Ca$_{2}$P$_{6}$O$_{17}$ (P2$_{1}$) by r2SCAN+rVV10 → formation energy -2.60 eV per atom
Pd3Te8 (R-3), (11-20) surface by r2SCAN meta-GGA → work function φ 4.79 eV
digold trioxide (Fdd2) by r2SCAN meta-GGA → volume 13.2 Å³/atom [experiment: volume = 12.95 Å³/atom (diffraction)]
ordered HfGe$_{0.5}$Si$_{0.5}$ (Amm2) by r2SCAN, from the optical spectrum → ħω_p (Drude) 3.50 eV
AlSiCN (Pca2$_{1}$), wavelength: 405, thickness: 400, diameter: 20, bias: 0.8, gap: HSE06, bands: semilocal by AMSET (on r2SCAN's bands) → electron mobility in the photodiode 730.1 cm²/Vs, μ$_{h}$ (photodiode) 151.1 cm²/Vs
Ni2(TeO3)Cl2 (P21/m) by r2SCAN+U (remark: with a line 89% as strong at 585 cm⁻¹) → frequency ω of the phonon with the highest infrared intensity 720 1/cm
NiTaO4 (I41md) by r2SCAN meta-GGA → formation energy -2.20 eV per atom
LiCuIn2Te4 (I-4) by Boltzmann equation in r2SCAN → wave-like tunneling fraction of the lattice thermal conductivity at room temperature from the Boltzmann transport equation with r2SCAN 0.83 %, r2SCAN anisotropy ratio (max/min) of the lattice thermal conductivity κ$_{L}$ at room temperature 1.04, lattice thermal conductivity along the least conductive direction at room temperature (r2SCAN) 5.82 W/mK, mean relative phonon linewidth at room temperature (r2SCAN) 1.9 %, Tr(κ$_{L}$)/3 at room temperature from DFT (r2SCAN) and the Boltzmann transport equation 5.89 W/mK
aluminium iodate (P6$_{3}$) by r2SCAN meta-GGA → low-frequency dielectric constant 7.7
ordered Hg$_{0.5}$Zn$_{0.5}$Se$_{0.5}$S$_{0.5}$ (R3m) by AMSET without the carriers' screening of phonons (r2SCAN's bands fitted to HSE06's, with spin-orbit coupling) → hole mobility at 600 K (AMSET) 11 cm²/Vs, p-type PF_max (AMSET, 600 K) 13.8 μW/(cm K²), AMSET-predicted Seebeck coefficient α at n$_{h}$ = 10¹⁹ cm⁻³ and T = 600 K 426 μV/K, peak p-type ZT at 600 K with an assumed lattice thermal conductivity 0.45, second-best-axis μ$_{p}$ at 600 K computed with AMSET 13 cm²/Vs, 1/τ$_{POP}$ (holes, pure crystal, 600 K) 210.9 per ps
Li$_{5}$Mg$_{2}$Ag$_{5}$ (C2/m) by r2SCAN meta-GGA → formation energy -0.16 eV per atom
SmPtGe (Pnma) by PBEsol with the coupling to phonons → Sommerfeld coefficient 5.64 mJ/(mol K²)